Simulation summary

HSE06 hybrid DFT run on sodium ferrite (NaFeO₂) in Pna2₁ finished: formation energy from the elements = -1.80 eV per atom; vs experiment: formation enthalpy -698.3 kJ/mol (orthorhombic, 298 K)
MACE-MPA-0 (a learned potential that was trained on PBE), at its own relaxed structure and not DFT's run on orthorhombic platinum monogermanide finished: formation energy from the elements = -0.49 eV per atom; vs experiment: formation enthalpy -90.79 kJ/mol (direct synthesis calorimetry)
DFT-LDA run on Cs₂Sb in Pnma finished: formation energy from the elements = -0.52 eV per atom
SCAN run on HgCdSBr in Cmmm finished: formation energy from the elements = -0.32 eV per atom
optB88-vdW run on orthorhombic potassium thioantimonate finished: formation energy from the elements = -1.01 eV per atom
optB88-vdW run on samarium aluminate perovskite finished: formation energy from the elements = -3.61 eV per atom; vs experiment: formation enthalpy -1790 kJ/mol (perovskite, 298 K)
vdW-DF3-opt2 run on celestine (strontium sulfate) finished: formation energy from the elements = -2.38 eV per atom; vs experiment: formation enthalpy -1453.1 kJ/mol (298 K)
RPBE run on B2 HfRu finished: formation energy from the elements = -0.77 eV per atom; vs experiment: formation enthalpy -183.6 kJ/mol (calorimetry)
r2SCAN+D3 run on chalcopyrite silver aluminium sulfide finished: formation energy from the elements = -0.90 eV per atom
optB88-vdW run on lithium calcium aluminum fluoride (LiCAF) finished: formation energy from the elements = -3.82 eV per atom
r2SCAN+rVV10, corrected for spin-orbit coupling run on cesium hexafluorohafnate (Cs₂HfF₆) in P3̄m1 finished: formation energy from the elements = -3.76 eV per atom
revPBE+D3 run on rhombohedral boron carbide finished: formation energy from the elements = -0.03 eV per atom; vs experiment: formation enthalpy -71.1 kJ/mol (298.15 K)